DFT results

crystal  space group  case  theory  remark  result  measured
orthorhombic FeCoPtNi  Pmmm, no. 47  -  PW91  -  net magnetization 1.4 μ_B/atom  FeCoPtNi (alloy, Fm-3m): saturation moment per atom 1.452 μB (50 K, isothermal magnetization)
tetragonal ordered Sn₀.₂Si₀.₈C  I4̄m2, no. 119  -  PBE  doubtful  harmonic mean of the directional hole effective masses 0.519 mₑ  -
trigonal ordered MgSe₀.₂₅Te₀.₇₅  P3m1, no. 156  +0.75% biaxial strain in the (0001) plane  vdW-DF-cx  -  strain-induced change in total energy 0.658 meV/atom; average of the two in-plane principal stresses (tension taken as positive) 0.454 GPa  -
rhombohedral Pb₃PdVO₆  R3̄c, no. 167  -  PBE+U  -  E_form -1.4 eV/atom  -
trigonal ordered Ge₀.₀₆₂₅Si₀.₉₃₇₅  P3m1, no. 156  +3.6% shear strain between [0001] and [11-20]  PBEsol  -  average nearest-neighbor distance 2.347 Å; shortest Ge nearest-neighbour distance 2.362 Å; longest Ge bond length in the first coordination shell 2.408 Å  -
wurtzite BeO  P6₃mc, no. 186  +1.5% uniaxial strain along [0001]  GW (G0W0 from PBE)  -  calculated bandgap energy 10.2 eV  unstrained BeO (P63mc): band gap 10.4 eV
cubic AlCl₃  Pm3̄m, no. 221  -  vdW-DF-cx  -  E_form -1.6 eV/atom  AlCl3 (C2/m): formation enthalpy -704.3 kJ/mol (298.15 K, evaluated thermochemical table)
monoclinic YSc₂Al₃N₆  Cm, no. 8  -  PBEsol  -  lowest Γ-point phonon frequency excluding acoustic modes (imaginary reported as negative) 141.4 1/cm; mean clamped-ion dielectric constant 6.182; mean long-wavelength refractive index 2.486  -
rhombohedral PtNi₄  R3̄m, no. 166  -1% biaxial strain in the (0001) plane  PBE  -  lattice strain perpendicular to the (0001) planes 0.697 %  -
SnSe₂  -  two-dimensional (2D) nanosheet  HSE06@PBE  -  electron affinity 5.1 eV  -
trigonal In₂Al₄As₄BiP  P3m1, no. 156  at 1.5 GPa  SevenNet-l3i5 (machine-learned potential)  -  V/N 26 A^3/atom  -
trigonal SnPtS₄  P3̄m1, no. 164  -  rVV10  -  electron band mass 0.40 mₑ  -
tetragonal Ga₂NAs  P4̄m2, no. 115  -  PBEsol  -  E_form -0.2 eV/atom  -
tetragonal IrAl₂  P4/mmm, no. 123  +1.5% uniaxial strain along [110], other dimensions held  revPBE  -  density of states within about 0.2 eV of the Fermi energy 0.321 states/eV per atom; mean carrier speed at the Fermi energy 8.452 10⁵ m/s  -
VSnS4  P3m1  -  LDA  -  maximum atom-resolved spin moment 0.950 μB  -
Zr3CN  R-3  -3% biaxial strain in the (0001) plane, other dimensions held  PBEsol  -  average nearest-neighbor distance 2.223 Å; shortest C nearest-neighbour distance 2.231 Å; longest C bond length in the first coordination shell 2.273 Å  -
rhombohedral ordered CdS₀.₂Se₀.₄Te₀.₄  R3m, no. 160  -  PET-OMAD-S (machine-learned potential)  -  lowest Γ-point phonon frequency excluding acoustic modes (imaginary reported as negative) 22.52 1/cm  -
VO₂(B)  -  -0.8% biaxial strain in the (001) plane  PBE  -  longest O bond length in the first coordination shell 2.099 Å; lattice strain perpendicular to the (001) planes 0.854 %  -
Ge  -  two-dimensional (2D) nanosheet  PBEsol  -  lowest Γ-point phonon frequency excluding acoustic modes (imaginary reported as negative) -131.2 1/cm  -
Mg2CdZnO4  Pm  +0.8% biaxial strain in the (001) plane  AM05  -  electron band mass 0.24 mₑ  -
Nb  -  -  AM05  -  B0 186 GPa  bulk modulus 170.2 GPa (298 K, isothermal)
cubic Cs₂NaAlF₆  Fm3̄m, no. 225  -  PBEsol  -  electron band mass 0.45 mₑ  -
cubic Ga₃YN₄  P4̄3m, no. 215  on the lattice of Ga3InN4  PBEsol  -  shear modulus (VRH average) 51.28 GPa; VRH-averaged elastic modulus E 141.1 GPa; C11 235.4 GPa; C12 165.6 GPa; C44 66.31 GPa  -
monoclinic Co₃Ni₅Si₈  Pm, no. 6  -  PBE  -  shortest Co nearest-neighbour distance 2.256 Å; longest Co bond length in the first coordination shell 2.735 Å  -